At the DFT (PBEsol) level, Sc2Ga2As3N (space group I4/mmm) shows a volume per atom of 17.5 Å3/atom.
At the DFT (PBE) level, AlGaLa<sub>2</sub>O<sub>6</sub> (space group R-3, no. 148) shows a volume per atom of 11.7 Å3/atom.
At the r2SCAN meta-GGA level, AlSc<sub>2</sub>N<sub>3</sub> (space group Immm, no. 71) (biaxially strained by -0.5% in the (001) plane) shows a volume per atom of 10.3 Å3/atom.
According to MACE-MPA-0 (machine-learned potential), Na3AsS4 (space group P-421c) has a volume per atom of 22.7 Å3/atom.
At the MACE-MPA-0 (machine-learned potential) level, ThSbTe (space group P4/nmm) shows a volume per atom of 30.0 Å3/atom.
At the DFT (PBE) level, CrNiAs (space group P-62m) (-2.4% biaxial strain in the (0001) plane) shows a volume per atom of 13.1 Å3/atom. In the lab, unstrained CrNiAs (P-62m) shows a volume of 13.09 Å³/atom (diffraction).
According to PET-OMat-S (machine-learned potential), ordered Hf<sub>0.4</sub>Ti<sub>0.6</sub>N (space group I4/mmm, no. 139) (+3.6% uniaxial strain parallel to [001]) has a volume per atom of 10.8 Å3/atom.
According to MACE-MPA-0+D3(BJ) (machine-learned potential), Cu2O (space group Pn-3m) (-1.5% uniaxial strain along [111]) has a volume per atom of 12.8 Å3/atom. Measurements on unstrained Cu2O (Pn-3m) find a volume of 12.96 Å³/atom (diffraction).
According to DFT (PBEsol), Ba2TiMnO6 (space group Fm-3m) (remark: not the ground state) has a volume per atom of 12.1 Å3/atom.
At the DFT (PBEsol) level, Cu<sub>2</sub>GeSiO<sub>6</sub> (space group R3, no. 146) shows a volume per atom of 9.3 Å3/atom.
According to DFT (PBE), δ-titanium mononitride (-2% uniaxial strain parallel to [001]) has a volume per atom of 9.5 Å3/atom. As measured, unstrained TiN (Fm-3m) has a volume of 9.49 Å³/atom (diffraction).
At the r2SCAN meta-GGA level, B2 GaNi shows a volume per atom of 11.9 Å3/atom. Experiment gives it a volume of 12.02 Å³/atom (diffraction).
At the PBE+D3(BJ) level, ordered GaSe<sub>0.25</sub>S<sub>0.75</sub> (space group P3m1, no. 156) (biaxially strained by +1.6% in the (0001) plane) shows a volume per atom of 23.0 Å3/atom.
At the SevenNet-l3i5+D3(BJ) (machine-learned potential) level, AuLi<sub>2</sub>F<sub>5</sub> (space group Cmcm, no. 63) (remark: doubtful: it relaxed to a cell whose proportions differ from the given one's by over 8%) shows a volume per atom of 13.6 Å3/atom.
At the optB88-vdW level, wurtzite zinc(II) selenide (space group P6<sub>3</sub>mc, no. 186) (biaxially strained by +1% in the (0001) plane) shows a volume per atom of 24.5 Å3/atom. When unstrained ZnSe (P63mc) is measured, the volume is 22.39 Å³/atom (diffraction).
According to DFT (PBE), GaAl2InO6 (space group Cm) (-1% biaxial strain in the (001) plane) has a volume per atom of 10.8 Å3/atom.